{"formula": "AsNi2PS2", "sg": "P21", "xc": "PBE", "average DOS within approximately ±0.4 eV of the Fermi level [states/eV per atom]": 0.508}
{"formula": "rhombohedral Al4C3", "case": "(11-20) surface, 5.0 Å slab", "xc": "HSE06+D3(BJ)", "calculated min. direct gap [eV]": 1.072}
{"formula": "Sb2SrZn2", "sg": "P-3m1", "lab value": "volume 27.06 Å³/atom (diffraction)", "xc": "PET-OMat-S (machine-learned potential)", "atomic volume [Å³ per atom]": 28.0}
{"formula": "La2WO6", "sg": "R-3", "case": "(11-20) surface, 6.4 Å film", "xc": "HSE06@PBE", "calculated min. direct gap [eV]": 4.960}